DFT results

Calculations on KLiDy2Mo4O16 (space group C2/c) with HSE06 (remark: 4f levels left out) yield a theoretical smallest direct band-gap energy E_g,dir of 4.66 eV.
With r2SCAN+rVV10, we obtain for MnIn23As8Se23Br (space group Cm) (remark: the magnetic order is undecided) a magnetic moment per atom of 0.00 μ_B/atom.
Calculations on Zr9Be8PbSi8Bi (space group P-3m1) with r2SCAN yield a cell volume per atom of 16.3 Å3/atom.
Calculations on the (012) face of NiRu (space group Pmmn) with r2SCAN yield a γ_surf of 2.51 J/m2.
With r2SCAN+rVV10, we obtain for the (101) face of Cs4TeO5 (space group I4) a γ_surf of 0.36 J/m2.
Calculations on BeSiN2 (space group P-4m2) with HSE06 with spin-orbit coupling where it matters, over all directions yield an effective mass of electrons of 0.36 m_0.
With r2SCAN, we obtain for interstitial H in NiP2 (space group Pnnm) (remark: in a cell of 12 atoms) a binding energy of a single interstitial H atom of -1.02 eV and a partial atomic volume of a single added H atom of 6.4 Å^3.
Calculations on Mg4HfSn4GeF30 (space group P1) with r2SCAN yield a hole self-trapping energy of 1.77 eV and a position of the hole polaron level relative to the valence band edge of 3.30 eV.
Calculations on Ga2Si3O9 (space group P-1) (carriers: electrons) with HSE06 with spin-orbit coupling where it matters, at 300 K yield a density of states effective mass for electrons m_de with the HSE06 hybrid functional of 0.39 m_0.
With r2SCAN, we obtain for the (40-3) surface of Sc2Hf3Pt3Cu2Sn5 (space group C2) (remark: may be polar) a γ_surf of 1.76 J/m2.
Calculations on La2SnBi (space group Cmcm) with r2SCAN+rVV10 yield a bulk modulus B_0 of 55 GPa.
Calculations on K2ZnTe2 (space group P42/mcm) with r2SCAN+rVV10 yield a theoretical smallest direct band-gap energy E_g,dir of 2.11 eV. Experiment gives K2ZnTe2 (Ibam) a band gap of 3.0 eV (powder, optical).
Calculations on Ta2V4O9 (space group P-3c1) with HSE06 yield a cell volume per atom of 11.1 Å3/atom.
With r2SCAN+rVV10, we obtain for TlZn8Te6Se3 (space group P1) a ρ_calc of 5.88 g/cm^3, an E_hull (compound itself excluded from the hull) of 65 meV atom⁻¹ and a cohesive energy E_c of 2.70 eV/atom.
With r2SCAN+U+rVV10, we obtain for CuAlO(AsO4) (space group P21/m) a cell volume per atom of 12.2 Å3/atom. Experiment gives CuAlO(AsO4) (P21/c) a volume of 12.97 Å³/atom (diffraction).
Calculations on the (001) face of Ni13Al2Te5 (space group I4/m) with RPBE yield a hydrogen adsorption energy calculated with the RPBE functional of -0.05 eV.
With r2SCAN+rVV10, we obtain for AgTiP2S6 (space group C2) an E_form of -0.61 eV/atom.
Calculations on Sr7Cu16HgO24 (space group Pmm2) with r2SCAN+U yield a G of 42 GPa and a modulus of elasticity in tension of 110 GPa.
With r2SCAN, we obtain for MgPt4Ga (space group I4/mmm) a bulk modulus B_0 of 199 GPa.
Calculations on Pb3Ti2W2O13 (space group Fmm2) with r2SCAN+rVV10 yield a cell volume per atom of 12.4 Å3/atom.
Calculations on KGd3S4F2 (space group P-3m1) with r2SCAN+rVV10 (remark: the magnetic order is undecided) yield a maximum atomic magnetic moment μ_max of 6.96 μ_B, a spontaneous magnetization of 1.09 T and an energy advantage of parallel spin alignment over the best alternative arrangement of -1 meV per magnetic atom.
With a hybrid's calculation of manganese's light (HSE06 ΔSCF on r2SCAN+U's structure, scaled to measurement), we obtain for SrZnAlF7 (space group C2/c) (ion: Mn2+) an emission energy E_em of Mn²⁺ of 2.4 eV.
With HSE06, we obtain for AlNbO3 (space group P-6m2) a theoretical bandgap of 1.89 eV.
With r2SCAN+rVV10, we obtain for a H_i center in Sc4BiAs3 (space group Pm-3m) a binding energy of a single interstitial H atom of -0.95 eV, a partial atomic volume of a single added H atom of 2.2 Å^3 and a net cell magnetic moment change ΔM for one added H atom of 0.00 μ_B.
With r2SCAN+rVV10, we obtain for CsHfReN4 (space group P63) an E_hull (compound itself excluded from the hull) of 81 meV atom⁻¹.
With r2SCAN, we obtain for the (10-11) surface of Mg2CdF6 (space group P-31m) an E_ads of CO (r2SCAN) of -0.49 eV.
With r2SCAN, we obtain for Sc3Hf2B4N3 (space group P3m1) an E_form of -1.58 eV/atom.
With r2SCAN+rVV10, we obtain for Ba4AgAsSe2 (space group P4/mmm) an E_form of -1.52 eV/atom.
Calculations on BaTi10Tc8Ge2 (space group P4/mmm) with r2SCAN yield a ρ_calc of 7.11 g/cm^3, an E_hull (compound itself excluded from the hull) of 22 meV atom⁻¹, a cohesive energy E_c of 5.65 eV/atom and a total DOS at the Fermi energy of 0.77 per eV per atom.
With r2SCAN, we obtain for the (40-41) face of Y3As5O12 (space group R3) (remark: perhaps lowered by a distortion) a γ_surf of 0.76 J/m2.
Calculations on Ba2Al(PO4)2(OH) (space group P21/m) with a search for surface states (r2SCAN) yield a theoretical energy depth to which empty surface states extend into the bandgap of 0.62 eV, a theoretical energy by which filled surface states extend into the bandgap of 0.91 eV and a theoretical total in-gap energy width of surface states of 1.53 eV.
With r2SCAN, we obtain for ordered Hf0.5Ti0.5O2 (space group C2/m) a theoretical bandgap of 3.19 eV. Experimentally, Hf0.5Ti0.5O2 (orthorhombic, Pbcn) has an optical gap of 3.42 eV (nanostructure, nanocrystalline sputtered film, allowed indirect transition, optical transmission).